Calculated properties

Ruddlesden–Popper Li2Nb2O7Sr (No. 139), +1.5% strain applied along the [001] axis | SevenNet-l3i5 (machine-learned potential) | V/N: 12.5 Å³ per atom; vs observed: unstrained Li2Nb2O7Sr (I4/mmm): volume = 11.76 Å³/atom (diffraction)
LaYAl2O6 (P4/mmm) | DFT (PBEsol) (remark: doubtful) | reciprocal of the direction-averaged inverse hole effective mass: 0.829 mₑ